Calculated properties

Calculations on cubic FeV2O4 with r2SCANh yield a calculated band gap of 1.3 eV.
With CAM-B3LYP, we obtain for half-Heusler DyNiSb (on the r2SCAN structure) (remark: 4f levels left out) a calculated Eg^dir of 3.59 eV.
Calculations on Ag6Mo10O33 in P-1 with PBE+D3 yield a clamped-ion dielectric permittivity ε(∞) of 5.42.
Calculations on Cu2ZnSnS4 in I-4 (on the r2SCAN structure) with r2SCAN with independent particles and HSE06's gap, where absorption reaches 1 per μm yield a calculated optical energy gap of 1.36 eV.
With DFT (r2SCAN), we obtain for cubic Mg2Sn a clamped-ion dielectric permittivity ε(∞) of 15.2. When Mg2Sn (Fm-3m) is measured, the electronic permittivity is 15.5.
With hybrid DFT (HSE06), we obtain for Ba3Zr2S7 in P42/mnm (on the r2SCAN+rVV10 structure) a calculated band gap of 1.6 eV. As measured, it has a band gap of 1.28 eV (single crystal, 295 K, photoluminescence peak).
With SCAN, we obtain for CeVO4 in I41/amd a volume per atom of 15 Å3/atom. Experimentally, it has a volume of 14.83 Å³/atom (diffraction).
Calculations on C14 NbFe2 with HSEsol yield a unit-cell edge length a of 4.904 Å and a c lattice constant of 7.987 Å. In experiments on it, a = 4.82, c = 7.87 Å (Laves, phase within Nd-Fe-B magnet alloy).